DFT results

Task: estimate the PBEsol result for Gd2Au2In (P4/mbm, no. 127).
Answer: bulk modulus K 86 GPa

Task: estimate the v2-sregTM result for TaWIr3Co3 (Amm2, no. 38).
Answer: total magnetic moment per atom 0.29 μB per atom

Q: What does rev-vdW-DF2 give for TaMoS2Te2 (P3m1, no. 156)?
A: The average volume per atom is 21.8 Å^3/atom.

Q: What does HSE06 give for RaCaScPO6 (F-43m, no. 216) (lattice parameters set to RaCaScSbO6 values)?
A: The calculated energy gap is 4.49 eV.

Task: estimate the r2SCAN+D3(BJ) result for C8H32N4O16P4 (I-4) (at 2 GPa).
Answer: change in cell volume -8.267 %

Experiment gives unstrained CsBrF6 (R-3) a volume of 17.48 Å³/atom (diffraction).
Task: estimate the r²SCAN result for CsBrF6 (R-3m, no. 166) (uniaxial [0001] strain of +1.5%).
Answer: average volume per atom 18.5 Å^3/atom

Task: estimate the PBEsol result for AcCd2BiO6 (R3, no. 146) (-1.2% (0001) biaxial strain).
Answer: strain-induced change in total energy 2.957 meV per atom and mean biaxial stress (tension positive) -2.485 GPa

Task: estimate the LDA result for SrCuMnGe2 (C2, no. 5) (remark: not the ground state).
Answer: total magnetic moment per atom 0.43 μB per atom

Task: estimate the HSE06 result for SrZnBiSb (I4/mmm, no. 139).
Answer: calculated energy gap 0.00 eV

Task: estimate the PBEsol result for CrCo2Ge Heusler alloy.
Answer: μ_orb of the most magnetic element -0.010 Bohr magnetons

Task: estimate the mBEEF result for PbCdF4 (P4/mmm, no. 123) (at 20 gigapascals).
Answer: hole eff. mass (directional harmonic avg.) 2.191 m_0

Task: estimate the HSE06+D3 result for Mo2SSe3 (P21/m).
Answer: average volume per atom 19.5 Å^3/atom